{"compound": "LaYSc2O6", "space_group": "P4/mmm", "method": "PBEsol", "volume [Å³ per atom]": 13}
{"compound": "In₂AlSb₃", "space_group": "No. 119", "method": "r²SCAN", "shear modulus (Hill average) [GPa]": 25.30, "Young's modulus (Hill average) [GPa]": 64.82, "elastic constant C11 [GPa]": 88.39, "elastic constant C12 [GPa]": 22.22, "elastic constant C13 [GPa]": 37.64}
{"compound": "TiSiO₄", "space_group": "No. 65", "method": "r²SCAN", "calculated smallest direct gap [eV]": 1.488}
{"compound": "LaZrNO₂", "space_group": "No. 24", "system": "on the lattice of LaTiNO2", "method": "PBEsol", "electron effective mass [electron masses]": 0.58}
{"compound": "In₄SeS₃", "space_group": "No. 6", "system": "+1.2% shear strain between [001] and [010]", "method": "WC", "remark": "doubtful: the k-points may have missed a band edge, or a crossing of bands", "electron effective mass [electron masses]": 0.31}
{"compound": "CuAu-ordered AlGaAs2", "space_group": "P-4m2", "method": "PBE", "volume [Å³ per atom]": 24}
{"compound": "L10 NiPt", "method": "EAM (force field)", "volume [Å³ per atom]": 13}
{"compound": "In4PAs3", "space_group": "Pmm2", "method": "GFN1-xTB (tight binding)", "volume [Å³ per atom]": 28}
{"compound": "PtSe2", "system": "sheet", "method": "r²SCAN", "electron affinity [eV]": 4.4}
{"compound": "Ni", "experiment": "saturation moment per atom 0.6 μB (bulk)", "method": "PBE", "magnetic moment [μB per atom]": 0.6}
{"compound": "Ga₂Al₂SbAs₃", "space_group": "No. 42", "system": "at 1 GPa", "method": "PBEsol", "volume [Å³ per atom]": 24}
{"compound": "Ba₁₀InAl₁₀Bi", "space_group": "No. 25", "system": "+2.4% biaxial strain in the (001) plane, other dimensions held", "method": "PBE", "density of states within about 0.4 eV of the Fermi level [states/eV per atom]": 0.536}
{"compound": "PdPb₂", "space_group": "No. 140", "system": "+1% biaxial strain in the (001) plane", "method": "r²SCAN", "density of states within about 0.2 eV of the Fermi level [states/eV per atom]": 0.482, "energy relative to the unstrained cell [meV/atom]": 1.576, "mean in-plane stress, positive in tension [GPa]": 1.095}
{"compound": "Ti2Zn", "space_group": "I4/mmm", "system": "on the lattice of Hf2Zn", "method": "PBE", "mean distance to the nearest neighbour [Å]": 2.960, "mean distance from the Ti site to its 12 nearest neighbours [Å]": 3.055}
{"compound": "ZnSn₃O₄", "space_group": "No. 99", "system": "on the lattice of CdSn3O4", "method": "PBE+D3(BJ)", "mean distance to the nearest neighbour [Å]": 2.170, "mean distance from the Zn site to its 4 nearest neighbours [Å]": 2.019}
{"compound": "Hf₂S₃Se", "space_group": "No. 156", "system": "at 8 GPa", "method": "optB88-vdW", "calculated band gap [eV]": 0.0}
{"compound": "HfTi₃S₈", "space_group": "No. 121", "method": "PBE", "density [g/cm³]": 4.162, "mean distance to the nearest neighbour [Å]": 2.383, "lattice constant a [Å]": 6.026, "lattice constant c [Å]": 12.71, "mean distance from the Ti site to its first shell of neighbours [Å]": 2.614}
{"compound": "InGaBi₂", "space_group": "No. 156", "method": "PBE", "volume [Å³ per atom]": 37}
{"compound": "SnSi₃O₈", "space_group": "No. 71", "system": "-3% biaxial strain in the (001) plane", "method": "MS2", "calculated smallest direct gap [eV]": 4.543}
{"compound": "InAl₅P₆", "space_group": "No. 8", "method": "LAK", "remark": "doubtful: it includes the strain energy of another functional's geometry", "formation energy [eV per atom]": -0.7}
{"compound": "ScBi₂AlO₆", "space_group": "No. 146", "system": "+1% biaxial strain in the (0001) plane", "method": "PBE", "remark": "doubtful", "hole mass (harmonic mean over directions) [m_e]": 2.055}
{"compound": "GeBi2Te4", "space_group": "R-3m", "system": "-3% biaxial strain in the (0001) plane", "experiment": "unstrained GeBi2Te4 (R-3m): volume 29.61 Å³/atom (diffraction)", "method": "GFN1-xTB (tight binding)", "volume [Å³ per atom]": 28}
{"compound": "ScInAlN₃", "space_group": "No. 164", "system": "P-3m1 order with 17% unlike pairs", "method": "PBEsol", "volume [Å³ per atom]": 11}
{"compound": "SnGeSb₂Te₅", "space_group": "No. 8", "system": "+2% uniaxial strain along [001]", "method": "PBE", "energy relative to the unstrained cell [meV/atom]": 1.100, "uniaxial stress, positive in tension [GPa]": 0.594}
{"compound": "β-HCrO₂", "space_group": "No. 31", "method": "r2SCAN+rVV10", "remark": "not the ground state; doubtful: it includes the strain energy of another functional's geometry", "energy relative to the Cmcm structure [meV/atom]": -45.87}
{"compound": "δ-NbN", "experiment": "bulk modulus 292 GPa (single crystal, from measured single-crystal elastic constants)", "method": "PBE", "bulk modulus [GPa]": 306}
{"compound": "K4AlTaCl12", "space_group": "R-3m", "system": "+2.4% biaxial strain in the (10-10) plane, other dimensions held", "method": "PBEsol", "remark": "doubtful", "electron effective mass [electron masses]": 1.78}
{"compound": "InTe₂", "space_group": "No. 164", "system": "-1% biaxial strain in the (001) plane", "method": "PBE", "strain normal to the (001) plane [%]": 1.169}
{"compound": "BaYAg2O5", "space_group": "P4/mmm", "method": "PBE", "formation energy [eV per atom]": -1.6}
{"compound": "Ni₂GaAl₂", "space_group": "No. 156", "system": "+3% shear strain between [11-20] and [0001]", "method": "PBEsol", "mean distance to the nearest neighbour [Å]": 2.413, "shortest distance from Al to its first shell of neighbours [Å]": 2.401, "longest distance from Al to its first shell of neighbours [Å]": 2.921}
{"compound": "zinc-blende AlP", "space_group": "F-43m", "method": "PBE", "electron effective mass [electron masses]": 0.33}
{"compound": "InGa₃TeSe₃", "space_group": "No. 156", "system": "at 6 GPa", "method": "PBE+D3(BJ)", "lowest optical phonon at the zone centre (negative if imaginary) [cm⁻¹]": 31.46}